| compound | space group | system | functional | remark | ω_max(Γ) [cm⁻¹] | expt. |
|---|---|---|---|---|---|---|
| BrGaI₂ | C2/m | at 1.5 GPa | HSE06+D3 | without LO-TO splitting | 287 | - |
| BCl₂KO₃Zn₂ | R32 | -0.75% biaxial strain in the (0001) plane | PBE0 | without LO-TO splitting | 1298 | - |
| Cd₃Hg₂Se₇Zn₂ | R3m | - | DFT-PBEsol | without LO-TO splitting | 221 | - |
| La4N2S3 | C2/c | - | DFT-PBEsol | without LO-TO splitting | 537 | - |
| I₄Na₂Pb | Cmmm | +2.4% biaxial strain in the (001) plane, other dimensions held | DFT-r2SCAN | without LO-TO splitting | 147 | - |
| MgTi₅ | P6̄m2 | at 10 GPa | DFT-HSE06 | without LO-TO splitting | 329 | - |
| AlB₂InN₄ | I4̄2m | - | DFT-PBEsol | without LO-TO splitting | 891 | - |
| SrAgGaGe2 | I-4m2 | - | DFT-r2SCAN | without LO-TO splitting | 232 | - |
| FeIr₇ | Fm3̄m | - | DFT-r2SCAN | not the ground state; without LO-TO splitting | 212 | - |
| W4VRu | P4/mmm | - | DFT-PBEsol | without LO-TO splitting | 285 | - |
| Al8P4As3Sb | P3m1 | -2.25% uniaxial strain along [11-20] | GFN1-xTB (tight binding) | without LO-TO splitting | 468 | - |
| Nb₃Pd₂ | I4/mmm | -1.5% biaxial strain in the (001) plane | DFT-r2SCAN | without LO-TO splitting | 234 | - |
| Cd₄SSe₂Te | Pm | - | Stillinger-Weber (force field) | without LO-TO splitting | 343 | - |
| zinc oxide | F4̄3m | +1.12% shear strain between [001] and [110] | DFT-PBEsol | without LO-TO splitting | 386 | unstrained ZnO (P63mc): highest zone-centre phonon 551.7 cm⁻¹ (single crystal, 10 K, inelastic neutron scattering) |
| CaMg3Se4 | Cm | -1.2% uniaxial strain along [010] | DFT-r2SCAN | without LO-TO splitting | 305 | - |
| Hg2SnGeP4 | I-4 | on the lattice of Hg2SnGeAs4 | DFT-r2SCAN | without LO-TO splitting | 304 | - |
| CaCl₄K₂ | C2/m | +2% biaxial strain in the (010) plane, other dimensions held | DFT-PBEsol | without LO-TO splitting | 235 | - |
| AlB5Sb5As | Pm | - | DFT-PBEsol | without LO-TO splitting | 610 | - |
| AuMgZnZr | F4̄3m | - | DFT-PBEsol | without LO-TO splitting | 249 | - |
| F₆MoNaTl₂ | Fm3̄m | +1% biaxial strain in the (111) plane | DFT-r2SCAN | without LO-TO splitting | 527 | - |
| Al₃BN₄ | P4̄3m | at 3 GPa | r2SCAN+D4 | without LO-TO splitting | 801 | - |
| CoZn₅ | R32 | - | optB88-vdW | without LO-TO splitting | 225 | - |
| Cu₅Sc | F4̄3m | - | DFT-HSE06 | without LO-TO splitting | 327 | - |
| triiron aluminide | Fm3̄m | - | DFT-r2SCAN | without LO-TO splitting | 354 | - |
| GaIr₂Ti | Fm3̄m | - | DFT-r2SCAN | without LO-TO splitting | 237 | - |
| SSe₃Zn₄ | P3m1 | -1% biaxial strain in the (0001) plane | DFT-PBEsol | without LO-TO splitting | 317 | - |
| CuNb₃ | Cmmm | - | DFT-PBEsol | without LO-TO splitting | 232 | - |
| SrInF5 | P-1 | - | DFT-PBEsol | without LO-TO splitting | 483 | - |
| NTiZr₂ | Immm | - | DFT-HSE06 | without LO-TO splitting | 634 | - |
| CaIn₂Pd₄Y | P6̄m2 | - | DFT-PBEsol | without LO-TO splitting | 210 | - |
| HgMgS₂ | P4̄m2 | -2% uniaxial strain along [100] | DFT-PBEsol | without LO-TO splitting | 347 | - |
| AlGaLiSc | Pmmm | - | DFT-PBEsol | without LO-TO splitting | 409 | - |